CdSnN2 (space group I-42d) was studied in r²SCAN, where its unit-cell edge length a equals 5.079 Å, its c-axis length equals 9.674 Å, its density equals 6.897 g/cm³ and its ⟨d$_{NN}$⟩ equals 2.119 Å. ordered In$_{0.25}$Al$_{0.25}$Ga$_{0.5}$Te$_{0.25}$Se$_{0.75}$ (space group #8) (under biaxial strain of -0.8% in the (100) plane) was studied in r2SCAN+D3(BJ), where its unit-cell edge length a equals 17.04 Å, its b-axis length equals 3.859 Å, its c-axis length equals 6.689 Å, its density equals 4.916 g/cm³, its ⟨d$_{NN}$⟩ equals 2.510 Å and its distance from indium to the closest atom in its first coordination shell equals 2.575 Å. Within r2SCAN+D3(BJ), ZrTiSnS$_{6}$ (space group #156) is found to have a unit-cell edge length a of 3.588 Å, a c-axis length of 17.47 Å, a density of 3.838 g/cm³ and a ⟨d$_{NN}$⟩ of 2.519 Å. Within r²SCAN, YAlO$_{3}$ perovskite (under 3 GPa) is found to have a unit-cell edge length a of 5.295 Å, a b-axis length of 7.346 Å, a c-axis length of 5.160 Å, a density of 5.423 g/cm³, a ⟨d$_{NN}$⟩ of 1.963 Å and a distance from yttrium to the closest atom in its first coordination shell of 2.245 Å. When YAlO3 (Pnma) is measured, a = 5.329, b = 7.37, c = 5.178 Å (single crystal, single-crystal X-ray diffraction, on the paper's own axes). When YAlO3 (Pnma) at ambient pressure is measured, the density is 5.37 g/cm³ (298 K, Ce-activated). Within r2SCAN+D3(BJ), NS$_{2}$O (space group #2) (remark: doubtful) is found to have a unit-cell edge length a of 4.097 Å. TiClI$_{3}$ (space group #186) (under 1.5 GPa) was studied in HSE06+D3, where its unit-cell edge length a equals 8.137 Å, its c-axis length equals 6.507 Å, its density equals 4.131 g/cm³, its ⟨d$_{NN}$⟩ equals 2.374 Å, its distance from chlorine to the closest atom in its first coordination shell equals 2.163 Å and its longest Cl–X distance (X = first-shell neighbor) equals 2.163 Å. V$_{2}$Co$_{3}$ (space group #139) (under 8 GPa) was studied in r²SCAN, where its unit-cell edge length a equals 2.508 Å, its c-axis length equals 17.57 Å, its density equals 8.375 g/cm³, its ⟨d$_{NN}$⟩ equals 2.437 Å, its distance from vanadium to the closest atom in its first coordination shell equals 2.474 Å and its longest V–X distance (X = first-shell neighbor) equals 2.579 Å. CaCdAsH (space group #186) (+0.5% [11$\bar{2}$0] uniaxial strain) was studied in r²SCAN, where its unit-cell edge length a equals 4.351 Å, its c-axis length equals 9.865 Å, its density equals 4.677 g/cm³, its ⟨d$_{NN}$⟩ equals 2.228 Å, its distance from hydrogen to the closest atom in its first coordination shell equals 1.848 Å and its longest H–X distance (X = first-shell neighbor) equals 1.848 Å. Within r²SCAN, Nb3Ir (space group Pm-3n) is found to have a unit-cell edge length a of 5.147 Å, a density of 11.47 g/cm³, a ⟨d$_{NN}$⟩ of 2.649 Å and an average distance from Ir to its 12 nearest neighbors of 2.877 Å. Experiment gives it a = 5.135 Å (A15) and a density of 11.52 g/cm³. Within r2SCAN+D3(BJ), TeS$_{2}$ (space group #164) (under biaxial strain of +3% in the (0001) plane) is found to have a unit-cell edge length a of 3.903 Å, a c-axis length of 5.707 Å, a density of 4.228 g/cm³, a ⟨d$_{NN}$⟩ of 2.704 Å, a distance from tellurium to the closest atom in its first coordination shell of 2.704 Å and a longest Te–X distance (X = first-shell neighbor) of 2.704 Å. Ni$_{2}$PdO$_{4}$ (space group #65) was studied in r²SCAN, where its unit-cell edge length a equals 5.859 Å, its b-axis length equals 8.413 Å, its c-axis length equals 2.993 Å, its density equals 6.479 g/cm³ and its ⟨d$_{NN}$⟩ equals 2.024 Å. Within r²SCAN, Sn2GeSi (space group R3m) (-1.5% biaxial strain in the (0001) plane) is found to have a unit-cell edge length a of 4.227 Å, a c-axis length of 21.16 Å, a density of 5.145 g/cm³, a ⟨d$_{NN}$⟩ of 2.600 Å, a distance from silicon to the closest atom in its first coordination shell of 2.592 Å and a longest Si–X distance (X = first-shell neighbor) of 2.601 Å. ZrMo2O8 (space group Pmn21) (-0.8% biaxial strain in the (001) plane) was studied in r²SCAN, where its unit-cell edge length a equals 5.861 Å, its b-axis length equals 7.282 Å, its c-axis length equals 9.249 Å, its density equals 3.459 g/cm³, its ⟨d$_{NN}$⟩ equals 1.782 Å and its distance from oxygen to the closest atom in its first coordination shell equals 1.692 Å. Measurements on ZrMo2O8 (Pmn21) find a = 5.88, b = 7.316, c = 9.139 Å (295 K, time-of-flight neutron powder diffraction, on the paper's own axes). Measurements on unstrained ZrMo2O8 (phase not stated) find a density of 3.9 g/cm³. Within r²SCAN, BaScLiSSe$_{2}$ (space group #63) is found to have a unit-cell edge length a of 4.093 Å, a b-axis length of 13.77 Å, a c-axis length of 10.02 Å, a density of 4.462 g/cm³, a ⟨d$_{NN}$⟩ of 2.579 Å and a distance from sulfur to the closest atom in its first coordination shell of 2.360 Å. Within r²SCAN, SrLa$_{3}$Al$_{8}$ (space group #156) is found to have a unit-cell edge length a of 5.781 Å, a c-axis length of 9.421 Å, a density of 4.386 g/cm³ and a ⟨d$_{NN}$⟩ of 3.015 Å. Within r2SCAN+D3(BJ), Cu$_{2}$TeBr$_{6}$ (space group #148) is found to have a unit-cell edge length a of 6.775 Å, a c-axis length of 19.01 Å, a density of 4.840 g/cm³, a ⟨d$_{NN}$⟩ of 2.385 Å and a mean shortest distance from Br to any other atom of 2.339 Å. Within r²SCAN, ordered RaSr$_{0.5}$Ca$_{0.5}$Br$_{4}$ (space group #12) (+3% [010] uniaxial strain) is found to have a unit-cell edge length a of 17.37 Å, a b-axis length of 5.582 Å, a c-axis length of 9.218 Å, a density of 4.587 g/cm³, a ⟨d$_{NN}$⟩ of 3.144 Å and a distance from strontium to the closest atom in its first coordination shell of 3.115 Å. Within r²SCAN, ordered Sc$_{0.5}$Al$_{0.5}$N (space group #12) (+2% [100] uniaxial strain) is found to have a unit-cell edge length a of 10.27 Å, a b-axis length of 3.030 Å, a c-axis length of 5.272 Å, a density of 4.111 g/cm³, a ⟨d$_{NN}$⟩ of 2.102 Å and a distance from scandium to the closest atom in its first coordination shell of 2.132 Å. NbTiGe (space group #139) was studied in r²SCAN, where its unit-cell edge length a equals 3.667 Å, its c-axis length equals 14.60 Å, its density equals 7.217 g/cm³, its ⟨d$_{NN}$⟩ equals 2.652 Å and its average distance from Nb to its 5 nearest neighbors equals 2.689 Å. Within r²SCAN, scheelite-type ScVO$_{4}$ (space group #88) is found to have a unit-cell edge length a of 4.851 Å, a c-axis length of 10.62 Å, a density of 4.250 g/cm³ and a ⟨d$_{NN}$⟩ of 1.804 Å. Experiment gives ScVO4 (I41/amd) a density of 3600 kg/m³. TaW5 (space group P-3m1) was studied in r²SCAN, where its unit-cell edge length a equals 4.508 Å, its c-axis length equals 5.517 Å, its density equals 18.82 g/cm³ and its ⟨d$_{NN}$⟩ equals 2.752 Å. ordered Cs$_{0.75}$Rb$_{0.25}$Br (space group #65) (+3% [001] uniaxial strain) was studied in r²SCAN, where its unit-cell edge length a equals 10.02 Å, its b-axis length equals 14.43 Å, its c-axis length equals 5.257 Å, its density equals 3.515 g/cm³, its ⟨d$_{NN}$⟩ equals 3.576 Å and its distance from cesium to the closest atom in its first coordination shell equals 3.608 Å. ordered MgSe$_{0.5}$Te$_{0.5}$ (space group #122) was studied in r²SCAN, where its unit-cell edge length a equals 6.203 Å, its c-axis length equals 12.35 Å, its density equals 3.565 g/cm³ and its ⟨d$_{NN}$⟩ equals 2.637 Å. Within PBEsol, Hf$_{2}$Mn$_{3}$Fe (space group #166) (-1% [0001] uniaxial strain) is found to have a unit-cell edge length a of 4.840 Å, a c-axis length of 11.98 Å, a density of 11.84 g/cm³, a ⟨d$_{NN}$⟩ of 2.563 Å, a distance from manganese to the closest atom in its first coordination shell of 2.420 Å and a longest Mn–X distance (X = first-shell neighbor) of 2.437 Å. Within r²SCAN, Cs3TlF4 (space group R3m) is found to have a unit-cell edge length a of 8.439 Å, a c-axis length of 10.26 Å, a density of 5.344 g/cm³, a ⟨d$_{NN}$⟩ of 2.690 Å and an average distance from Cs to its 6 nearest neighbors of 3.015 Å. MgCd$_{2}$WO$_{6}$ (space group #146) (under 7.5 GPa) was studied in r²SCAN, where its unit-cell edge length a equals 5.363 Å, its c-axis length equals 13.32 Å, its density equals 7.943 g/cm³, its ⟨d$_{NN}$⟩ equals 1.976 Å, its distance from tungsten to the closest atom in its first coordination shell equals 1.911 Å and its longest W–X distance (X = first-shell neighbor) equals 1.912 Å. Within r²SCAN, V2Fe (space group P-3m1) (at 2.5 GPa) is found to have a unit-cell edge length a of 4.059 Å, a c-axis length of 4.959 Å, a density of 7.403 g/cm³, a ⟨d$_{NN}$⟩ of 2.459 Å, a distance from iron to the closest atom in its first coordination shell of 2.450 Å and a longest Fe–X distance (X = first-shell neighbor) of 2.509 Å. SnTe$_{2}$ (space group #164) was studied in rVV10, where its unit-cell edge length a equals 4.448 Å, its c-axis length equals 5.756 Å, its density equals 6.297 g/cm³ and its ⟨d$_{NN}$⟩ equals 3.118 Å. Within HSE06, ordered BaTeSe$_{0.5}$S$_{0.5}$ (space group #1) is found to have a unit-cell edge length a of 5.182 Å, a b-axis length of 5.666 Å, a c-axis length of 8.809 Å, a density of 4.808 g/cm³, a ⟨d$_{NN}$⟩ of 2.795 Å and a distance from barium to the closest atom in its first coordination shell of 3.302 Å. Within r²SCAN, TaNb2Si6 (space group C222) is found to have a unit-cell edge length a of 4.790 Å, a b-axis length of 8.296 Å, a c-axis length of 6.571 Å, a density of 6.808 g/cm³ and a ⟨d$_{NN}$⟩ of 2.571 Å. Within PBEsol, Hf$_{2}$N$_{2}$S (space group #71) is found to have a unit-cell edge length a of 3.492 Å, a b-axis length of 4.123 Å, a c-axis length of 11.37 Å, a density of 8.459 g/cm³ and a ⟨d$_{NN}$⟩ of 2.221 Å. Within r²SCAN, CaMg$_{2}$La (space group #225) is found to have a unit-cell edge length a of 7.952 Å, a density of 3.006 g/cm³ and a ⟨d$_{NN}$⟩ of 3.443 Å.